{"formula": "orthorhombic PtSi", "sg": "Pnma", "case": "(001) in-plane biaxial strain of +1.5%", "xc": "GGA-PBE", "volume [Å^3/atom]": 16, "measured": "unstrained PtSi (Pnma): volume = 14.79 Å³/atom (diffraction)"}
{"formula": "Pb4Ga", "sg": "I4/mmm", "xc": "GGA-PBE", "heat of formation [eV atom⁻¹]": 0.0}
{"formula": "ilmenite-type NaBiO3", "xc": "optB88-vdW", "heat of formation [eV atom⁻¹]": -1.3}
{"formula": "MnNiP2S6", "sg": "C2", "case": "(001) in-plane biaxial strain of +2.4%", "xc": "rev-vdW-DF2", "magnetic moment per atom [Bohr magnetons per atom]": 0.3}
{"formula": "Hf3GeO8", "sg": "Pm-3m", "case": "in the Hf3ZrO8 lattice", "xc": "r2SCAN meta-GGA", "mean nearest-neighbour distance [Å]": 2.164, "mean distance d_avg of the 8 nearest atoms from the Ge site [Å]": 2.154}
{"formula": "rock-salt SiC", "sg": "Fm-3m", "xc": "r2SCAN meta-GGA", "remark": "doubtful: it includes the strain energy of another functional's geometry", "heat of formation [eV atom⁻¹]": 0.5, "measured": "SiC (3C, F-43m): formation enthalpy = -66.9 kJ/mol (300 K)"}
{"formula": "TaAs", "sg": "F-43m", "xc": "SevenNet-l3i5 (machine-learned potential)", "ΔE relative to I41md [meV atom⁻¹]": 1164}
{"formula": "baddeleyite-type HfO2", "case": "under uniaxial strain of +2% in the [010] direction", "xc": "GGA-PBE", "E_strained − E_unstrained [meV atom⁻¹]": 3.782, "uniaxial tensile stress (negative in compression) [GPa]": 5.266}
{"formula": "Sc2GaAl2N5", "sg": "R-3m", "case": "in the Sc2InAl2N5 lattice", "xc": "DFT-LDA", "electron band mass [m_0]": 0.37}
{"formula": "In7Bi", "sg": "P-6m2", "xc": "TPSS", "volume [Å^3/atom]": 27}
{"formula": "Sc4AlBN6", "sg": "P3m1", "xc": "GGA-PBEsol", "electron band mass [m_0]": 0.38}
{"formula": "LuIn2GaO6", "sg": "P-6m2", "xc": "GGA-PBE", "remark": "doubtful", "mean distance d_avg of the 5 nearest atoms from the Lu site [Å]": 2.117}
{"formula": "Al2O3", "sg": "R3m", "case": "-1.2% uniaxial strain along [0001]", "xc": "rigid-ion Morse (force field)", "E_strained − E_unstrained [meV atom⁻¹]": 1.267, "uniaxial tensile stress (negative in compression) [GPa]": -3.809}
{"formula": "MgO", "sg": "Fm-3m", "xc": "MS2", "remark": "doubtful: it includes the strain energy of another functional's geometry", "heat of formation [eV atom⁻¹]": -2.8, "measured": "formation enthalpy = -601.7 kJ/mol (periclase, 298 K, coarse crystals)"}
{"formula": "Cs2MoLiF6", "sg": "Fm-3m", "xc": "PW91", "magnetic moment per atom [Bohr magnetons per atom]": 0.3}
{"formula": "SrLa2P2Cl2", "sg": "Cc", "case": "-1% biaxial strain in the (001) plane", "xc": "GGA-PBEsol", "volume [Å^3/atom]": 25}
{"formula": "IrPd3", "sg": "P-6m2", "case": "2 GPa", "xc": "GGA-PBEsol", "density of states at the Fermi energy [states/eV per atom]": 1.734}
{"formula": "Mg4PdO6", "sg": "R-3c", "xc": "GGA-PBE", "low-frequency dielectric constant": 20}
{"formula": "HfTa2Nb4N7", "sg": "C2/m", "xc": "GGA-PBE", "electronic density of states near the Fermi level (within about 0.4 eV) [states/eV per atom]": 0.375}
{"formula": "ordered Ge0.625Si0.375", "sg": "Pmm2", "case": "under uniaxial strain of -1.5% in the [100] direction", "xc": "MACE-MPA-0 (machine-learned potential)", "E_strained − E_unstrained [meV atom⁻¹]": 1.813, "uniaxial tensile stress (negative in compression) [GPa]": -1.760}
{"formula": "Cd2In2O5", "sg": "P6_3/mmc", "xc": "MACE-MPA-0 (machine-learned potential)", "heat of formation [eV atom⁻¹]": -1.4}
{"formula": "VSnS4", "sg": "P-3m1", "xc": "DFT-LDA", "remark": "doubtful: it includes the strain energy of another functional's geometry", "heat of formation [eV atom⁻¹]": -0.7}
{"formula": "SrPb2Cr3O9", "sg": "Fmm2", "xc": "r2SCAN meta-GGA", "magnetic moment per atom [Bohr magnetons per atom]": 0.0}
{"formula": "wurtzite GaN", "sg": "P6_3mc", "case": "under uniaxial strain of -1.5% in the [0001] direction", "xc": "GW (G0W0 from PBE)", "computed direct band gap [eV]": 3.164, "measured": "unstrained GaN (wurtzite, P63mc): band gap = 3.4 eV (at Γ)"}
{"formula": "Bi2SbTe3", "sg": "P3m1", "xc": "PET-OMAD-S+D3(BJ) (machine-learned potential)", "second-order elastic constant C44 [GPa]": 40.42, "ν_VRH": 0.324, "longitudinal wave velocity of the polycrystalline aggregate [km s⁻¹]": 2.903, "aggregate shear-wave velocity V_S [km s⁻¹]": 1.483, "Debye characteristic temperature from elastic data [K]": 157.8}
{"formula": "wurtzite SiGe", "sg": "P63mc", "xc": "r2SCAN meta-GGA", "ΔE relative to Pmna [meV atom⁻¹]": 22.95}
{"formula": "InGaZnO4", "sg": "R3m", "case": "under uniaxial strain of +2% in the [11-20] direction", "xc": "GGA-PBEsol", "computed direct band gap [eV]": 1.105, "measured": "unstrained InGaZnO4 (R-3m): band gap = 3.5 eV (single crystal)"}
{"formula": "rutile NbO2", "sg": "P42/mnm", "xc": "r2SCAN meta-GGA", "a-axis lattice constant [Å]": 4.942, "unit cell dimension c [Å]": 2.891, "density [g/cm³]": 5.874, "mean nearest-neighbour distance [Å]": 2.005, "shortest Nb–X distance (X in the first shell) [Å]": 2.005, "maximum distance from Nb to its first-shell neighbors [Å]": 2.076, "measured": "a = 4.84, c = 2.99 Å (rutile type, powder), density = 5.9 g/cm³ (rutile type)"}
{"formula": "SnHgTeSe", "case": "free-standing 2D crystal, in-plane uniaxial ε = +1.5%, ⊥ shortest lattice translation, other dimensions kept constant", "xc": "PET-OMat-S (machine-learned potential)", "E_strained − E_unstrained [meV atom⁻¹]": 1.420, "uniaxial stress as force per unit width (positive for tension) [N/m]": 0.680}
{"formula": "InGaSSe", "case": "sheet, +4.8% uniaxial strain in its plane, at right angles to a shortest lattice vector", "xc": "PBEsol+D3(BJ)", "remark": "doubtful", "electron affinity (EA) [eV]": 4.9}
{"formula": "GeSc2Se2Te2", "sg": "I-4m2", "xc": "GGA-PBE", "heat of formation [eV atom⁻¹]": -1.0}
{"formula": "scheelite SrWO4", "xc": "HSE06 hybrid DFT", "computed direct band gap [eV]": 5.857}